Simulation summary

We ran HSE06 on BaF6Po (space group R-3, rhombohedral) and found that its calculated VBM–CBM gap is 5.92 eV.

When CsGeI3 (space group R3m) (start: r²SCAN) is calculated with GW (G0W0@r2SCAN), the calculated VBM–CBM gap is 1.43 eV. In experiments on it, the band gap is 1.6 eV.

We ran DD-r2SCANH with spin-orbit coupling on CdCs2F4 (space group I4/mmm, tetragonal) and found that its calculated VBM–CBM gap is 9.10 eV.

We ran HSE06 on ISbTe (space group C2/m, monoclinic) and found that its calculated VBM–CBM gap is 1.17 eV. When ISbTe (phase not stated) is measured, the optical gap is 1.28 eV (in the basal plane, light polarised E perpendicular to c).